Calculated properties

formula	space group	functional	result	experimental value
NdTm3S6	P2_1/m	r2SCAN	electrons per atom (filled shells, Nd 5d) 1.8; electrons per atom (filled shells, Tm 5d) 1.8; electrons per atom (filled shells, S 3p) 4.7; band centre from the valence band top (filled shells, S 3p) -2.25 eV	-
ThNiCd	Cmcm	r2SCAN	nearest neighbours (Ni–Ni) 2.65 Å; nearest neighbours (Ni–Cd) 2.75 Å; nearest neighbours (Th–Ni) 2.87 Å	-
C5H7CdCl2NO2	P2_12_12_1	r2SCAN+rVV10	volume 12.1 Å³ per atom	volume = 12.53 Å³/atom (268 K, diffraction)
Bi6FeTi4O18	Fmm2	r2SCAN+U shifted to the HSE06 gap	refractive index at long wavelengths 2.42; electronic permittivity 5.84; refractive index at 589 nm 2.54; birefringence at long wavelengths 0.119; birefringence at 589 nm 0.127; onset of direct absorption at 1 per μm 2.54 eV	-